First-principles data

| Compound | Symmetry | Case | Functional | Remark | Result | experiment |
|---|---|---|---|---|---|---|
| trigonal MgHg2PbS4 | P3m1 | - | HSE06@PBE | - | computed smallest direct gap 1.346 eV | - |
| monoclinic Ge2Sb2SeTe4 | Cm | - | DFT-r2SCAN | - | energy of formation -0.1 eV/atom | - |
| L12 Ni3Fe | Pm-3m | - | DFT-PBE | - | density of states within about 0.2 eV of the Fermi level 0.766 states/eV per atom; spin polarisation near the Fermi level -60.83 %; shear modulus (Hill average) 96.51 GPa; Young's modulus (Hill average) 248.6 GPa; elastic constant C11 275.2 GPa; elastic constant C12 155.4 GPa | C11 246 GPa (298 K), C12 153.8 GPa (rectangular parallelepiped resonance) |
| hexagonal ZnIn2GeO6 | P-6m2 | pressurized to 16 GPa | DFT-PBE | - | computed band gap 0.0 eV | - |
| W2ReS5Se | - | ultrathin sheet | DFT-PBE | - | net moment 0.1 μB/atom | - |
| Ga6Te3Se2S | - | sheet, +1.5% uniaxial strain along a shortest lattice vector | DFT-PBE | - | mean distance to the nearest neighbour 2.519 Å; height between the outermost atoms 4.934 Å; shortest distance from Te to its first shell of neighbours 2.656 Å; longest distance from Te to its first shell of neighbours 2.664 Å; transverse strain in the plane -0.302 % | - |
| trigonal InGaPAs | P3m1 | pressurized to 2 GPa | DFT-PBE | doubtful: so small a gap may close between the k-points | computed band gap 0.0 eV | - |
| rhombohedral Ru2NiCu | R-3m | - | DFT-PBEsol | - | resistivity times mean free path, ρλ (in the basal plane) 4.620 10⁻¹⁶ Ω m²; resistivity times mean free path, ρλ (along c) 7.911 10⁻¹⁶ Ω m² | - |